Computed values

[LDA] Ce3Pd3Bi4 (I-43d): Ce spin magnetic moment ms = 0.00 μB
[GGA-PBE] BeAl2O4 (Pnma): mean atomic volume = 8.4 Å³ per atom [lab value: volume = 8.14 Å³/atom (diffraction)]
[BLYP] monoclinic zirconium triselenide (ZrSe3) (P21/m, No. 11) (remark: it relaxed far from the starting structure; of the electrons alone, at long wavelengths): index of refraction (n) = 2.29, double refraction = 1.20
[B3LYP] hexagonal K3SmGa3B12S12I (P6322, No. 182) (remark: 4f levels left out): computed direct band gap = 3.82 eV [lab value: optical gap = 2.35 eV (diffuse reflectance)]
[GGA-PBEsol] monoclinic Sr2YbNbO6 (P21/c, No. 14): mean atomic volume = 13.6 Å³ per atom [lab value: volume = 13.83 Å³/atom (295 K, diffraction)]
[revPBE] zincochromite (zinc chromite) (remark: in its own antiferromagnetic order): net spin moment = 0.00 μB per atom
[GGA-PBEsol] tetragonal Mn7SiO12 (I41/acd, No. 142): Mn spin magnetic moment ms = 3.81 μB
[revPBE] KTP-type thallium titanyl phosphate: static εr = 24.8
[RPBE] rock-salt ThC (Fm-3m): lattice parameter along the a axis = 5.377 Å [lab value: a = 5.346 Å (fcc)]
[BEEF-vdW] chalcopyrite copper aluminum diselenide: mean atomic volume = 22.7 Å³ per atom [lab value: volume = 21.54 Å³/atom (diffraction)]
[BLYP] hexagonal Zr5Ge3 (P63/mcm, No. 193): ΔEf = -0.66 eV atom⁻¹
[B3LYP] orthorhombic bismuth zinc oxyborate (Bi2ZnB2O7) (Pba2, No. 32): lattice parameter along the a axis = 10.965 Å, unit-cell parameter b = 11.179 Å, lattice parameter c = 4.947 Å [lab value: a = 10.823, b = 11.016, c = 4.884 Å (293 K, diffraction, on the paper's own axes)]
[r2SCAN+D3] zinc telluride (ZnTe): mean atomic volume = 28.1 Å³ per atom [lab value: volume = 28.22 Å³/atom (diffraction)]
[GGA-PBEsol] cubic iron(II,III) oxide (remark: without LO-TO splitting): highest phonon wavenumber at q = 0 (without LO–TO splitting) = 624 cm^-1 [lab value: highest zone-centre phonon = 667 cm⁻¹ (magnetite (inverse spinel), micro-Raman)]
[revPBE] monoclinic titanium tetrachloride (TiCl4) (P21/c, No. 14) (remark: it relaxed far from the starting structure): ΔEf = -1.65 eV atom⁻¹
[revTPSS] MnPS3 (C2/m) (remark: it relaxed far from the starting structure): Mn spin magnetic moment ms = 4.23 μB [lab value: ordered moment = 4.43 μB (monoclinic layered, antiferromagnetic, for Mn, neutron powder diffraction)]